Simulation summary

1. Zr3Mg (Pmmm): DFT (r2SCAN) DOS near E$_F$ (about ±0.2 eV) 0.987 states/eV per atom, intraband plasma frequency ω$_p$ (isotropic average) 3.139 eV, product of resistivity and electron mean free path, averaged over directions 16.12 10⁻¹⁶ Ω m²
2. BaSr5SSe3Te2 (Cm), -2.4% uniaxial strain along [100], other dimensions held: SOGGA strain energy per atom 5.901 meV/atom, axial stress under uniaxial loading (tensile positive) -2.563 GPa
3. Cd3ZnO4 (P-43m), +1% biaxial strain in the (110) plane: hybrid DFT (HSE06) (remark: without LO-TO splitting) highest optical phonon frequency at Γ 504 cm^-1
4. platinum manganese (#51): PBEsol+SOC net magnetic moment μ 0.00 Bohr magnetons per atom
5. 4Hb-tantalum disulfide, (0001) plane strained biaxially by +1%, remaining dimensions unchanged: HSEsol calculated band gap E$_g$ 0.00 eV
6. ScSO (#64): r2SCAN+rVV10 formation energy from the elements -2.78 eV atom⁻¹
7. Li$_2$GeSe$_2$Te (#44): GAM formation energy from the elements -0.60 eV atom⁻¹
8. InGa3Sb3As (Pmm2), +1.5% uniaxial strain along [100], other dimensions held: TPSS calculated band gap E$_g$ 0.00 eV
9. ordered In$_{0.2}$Al$_{0.8}$Sb (#44): PET-OMAD-S (machine-learned potential) mean atomic volume 30.1 Å³/atom
10. PdNiGa (P4/nmm): DFT (r2SCAN) DOS near E$_F$ (about ±0.2 eV) 0.493 states/eV per atom, intraband plasma frequency ω$_p$ (isotropic average) 5.310 eV, Drude plasma frequency for light polarized in the basal plane 5.460 eV, Drude plasma frequency for light polarized along c 4.997 eV, product of resistivity and electron mean free path, averaged over directions 9.823 10⁻¹⁶ Ω m², (ρλ)_ab 9.375 10⁻¹⁶ Ω m²
11. CsAuMgTe$_2$ (#67): hybrid DFT (HSE06) formation energy from the elements -0.91 eV atom⁻¹
12. W$_2$SnP (#99): PET-OMAD-S (machine-learned potential) lowest zone-center optical phonon frequency (negative if imaginary) 111.4 cm^-1
13. tantalum arsenide (#109), +1.5% [001] uniaxial strain: DFT (r2SCAN) calculated band gap E$_g$ 0.00 eV
14. boron nitride (#42), shear strain of +4.5% between the [100] and [010] directions: rVV10 strain energy per atom 0.593 meV/atom, stress in shear 0.462 GPa
15. FePdCu$_2$ (#99): hybrid DFT (HSE06) calculated band gap E$_g$ 0.00 eV
16. ScGaCO (#166), at the lattice parameters of ScAlCO: hybrid DFT (HSE06) calculated band gap E$_g$ 1.44 eV
17. TiCu$_2$Al (#123): DFT-PBEsol lowest zone-center optical phonon frequency (negative if imaginary) 117.1 cm^-1
18. SrPbSO$_6$ (#149): HISS+SOC calculated band gap E$_g$ 4.30 eV
19. molybdenum mononitride (#194): DFT (r2SCAN) lattice parameter along the a axis 2.845 Å, c 11.39 Å, mass density 9.142 g/cc, mean nearest-neighbour (NN) spacing 2.156 Å, shortest Mo–neighbor distance in the first coordination shell 2.137 Å, largest Mo–ligand distance in the first coordination shell 2.212 Å; vs experiment: MoN (hexagonal): density = 9.2 g/cm³ (298 K)
20. MgYPt2 (Fm-3m): SCAN mean atomic volume 18.2 Å³/atom
21. Pt2CuIn (Fm-3m): PET-OMat-S (machine-learned potential) formation energy from the elements -0.29 eV atom⁻¹
22. delta-AuSn, biaxially strained by +1.2% in the (0001) plane: DFT-PBEsol DOS near E$_F$ (about ±0.2 eV) 0.333 states/eV per atom, avg. Fermi velocity v$_F$ 11.44 10⁵ m/s, strain energy per atom 3.187 meV/atom, mean biaxial stress (tension positive) 1.845 GPa
23. NiBi$_2$ (#12): DFT-PBEsol mean atomic volume 23.0 Å³/atom
24. Cd3Mg2S4Te (R3m): vdW-DF-cx electron effective mass m* 0.16 m_0
25. Y$_6$In$_2$GaP$_3$ (#12): DFT (r2SCAN) polycrystalline P-wave velocity 4.818 km/s, transverse sound velocity v$_t$ of the polycrystalline aggregate 2.747 km/s, θ$_D$ from the mean sound velocity 308.1 K
26. CaZn$_3$Au$_4$ (#123): DFT (r2SCAN) calculated band gap E$_g$ 0.00 eV
27. HfNi$_2$Cu (#123): DFT (r2SCAN) formation energy from the elements -0.28 eV atom⁻¹
28. Pt$_4$NiAu (#123): MACE-MPA-0 (machine-learned potential) formation energy from the elements -0.01 eV atom⁻¹
29. TiNiCuAl (#216), biaxially strained by -0.5% in the (001) plane: DFT-PBEsol (remark: without LO-TO splitting) highest optical phonon frequency at Γ 317 cm^-1
30. InAl$_2$BAs$_4$ (#160): DFT-PBEsol mean atomic volume 21.8 Å³/atom
31. ε-Ag$_3$Sn, -1.5% [010] uniaxial strain: DFT (r2SCAN) (remark: doubtful: the k-mesh, or the interpolation on it, may be too coarse) lattice parameter along the a axis 4.839 Å, b-axis lattice constant 5.915 Å, c 5.238 Å; vs experiment: Ag3Sn (Pmmn): a = 4.78, b = 5.968, c = 5.184 Å (diffraction, on the paper's own axes)
32. TiSn (#139): DFT-PBEsol DOS near E$_F$ (about ±0.2 eV) 0.959 states/eV per atom, avg. Fermi velocity v$_F$ 3.164 10⁵ m/s, intraband plasma frequency ω$_p$ (isotropic average) 4.246 eV, Drude plasma frequency for light polarized in the basal plane 4.945 eV, Drude plasma frequency for light polarized along c 2.275 eV, product of resistivity and electron mean free path, averaged over directions 12.36 10⁻¹⁶ Ω m²